First-principles data

At the r2SCAN meta-GGA level, In4AlSb3P2 in Cm shows a calculated minimum vertical band gap of 0.426 eV. According to HSE06 hybrid DFT, orthorhombic tridymite (silicon dioxide) in C2221 (+1.6% [100] uniaxial strain) has a calculated minimum vertical band gap of 7.351 eV, a strain energy of 0.714 meV atom⁻¹ and a σ (uniaxial, tension positive) of 0.914 GPa. In experiments on unstrained SiO2 (P42/mnm), the optical gap is 8.75 eV (single crystal, 290 K, optical absorption threshold). At the GGA-PBEsol level, LiZrRuP in F-43m shows a calculated minimum vertical band gap of 1.962 eV. At the PBE0-1/3 level, tetragonal silicon disulfide in I-42d ((001) plane strained biaxially by +1.6%, remaining dimensions unchanged) shows a calculated minimum vertical band gap of 5.830 eV, a strain energy of 1.599 meV atom⁻¹ and a ⟨σ∥⟩ (tension positive) of 0.857 GPa. According to HSE12s+SOC, Ag2ZnIn2Se4S in Cm has a calculated minimum vertical band gap of 1.146 eV and a hole effective mass mh* harmonically averaged over directions of 0.313 mₑ. According to HSE06 hybrid DFT, ScGaN2 in P2/m (+1.2% isotropic strain within the (100) plane) has a calculated minimum vertical band gap of 2.395 eV, a strain energy of 4.189 meV atom⁻¹ and a ⟨σ∥⟩ (tension positive) of 5.277 GPa. At the HSE06 hybrid DFT level, In3Ga2Al2P7 in R3m shows a calculated minimum vertical band gap of 1.944 eV. According to HISS+SOC, AlAsO4 (aluminium arsenate) in P21 has a calculated minimum vertical band gap of 7.586 eV.